CdGePAs (space group C2, #5) / hybrid DFT (HSE06) / volume 23.8 Å³ per atom
HfTaZr2Ge2 (space group P4mm, #99) / DFT-PBEsol / volume 18.4 Å³ per atom
SbS (space group P6_3/mmc, #194) / r2SCAN+rVV10 / volume 22.3 Å³ per atom
InGa2AlAs4 (space group Pm), +0.75% uniaxial strain along [100] / DFT (r2SCAN) / volume 24.2 Å³ per atom
Be2Sn2P3Sb (space group C2, #5) / hybrid DFT (HSE06) / volume 21.5 Å³ per atom
C22H18N4O6S2 (space group P2_1/c, #14), [100] axis strained uniaxially by +0.5% / HSE06+D3 / volume 9.9 Å³ per atom [measured: unstrained C22H18N4O6S2 (P21/c): volume 9.99 Å³/atom (123 K, diffraction)]
C10Br8N2 (space group P2_1/c, #14) / DFT (LDA) / volume 19.2 Å³ per atom
BeCu4S5 (space group R3m, #160), -1% (11-20) biaxial strain / MACE-MPA-0 (machine-learned potential) / volume 17.1 Å³ per atom
FeMnPt3Ni (space group P4mm), at 2 GPa / DFT-PBEsol (remark: not the ground state) / volume 13.3 Å³ per atom
SbTaO4 (space group Cmc2_1, #36) / PET-OMAD-S (machine-learned potential) / volume 13.6 Å³ per atom [measured: SbTaO4 (Pnna): volume 13.37 Å³/atom (diffraction)]
Mg6BiSbN (space group F-43m, #216) / DFT (r2SCAN) / volume 19.8 Å³ per atom
C7H8Se (space group P2_1, #4), at a pressure of 2 GPa / DFT (LDA) (remark: doubtful: it relaxed to a cell whose proportions differ from the given one's by over 8%) / volume 8.6 Å³ per atom
Zr3NiLiCuAl3 (space group P-62c, #190), at a pressure of 6 GPa / vdW-DF2 / volume 16.5 Å³ per atom
CdGa4Sb4Se (space group Cm) / SevenNet-0 (machine-learned potential) / volume 30.0 Å³ per atom
C2N4O4S3 (space group C2/c) / r2SCAN+rVV10 / volume 14.6 Å³ per atom [measured: volume 15.61 Å³/atom (293 K, diffraction)]
Ta5Al2C3 (space group R-3m) / SevenNet-l3i5 (machine-learned potential) / volume 13.9 Å³ per atom